Computed values

compound	space group	case	theory	result	expt.
AgCuInGaTe4	I-4	(101) surface	r²SCAN+rVV10	surface formation energy 0.47 J/m^2	-
Heusler InMnNi2	-	-	r²SCAN	heat of formation -0.21 eV per atom	formation enthalpy = -97.99 kJ/mol, or -0.2539 eV/atom (298 K, direct reaction calorimetry)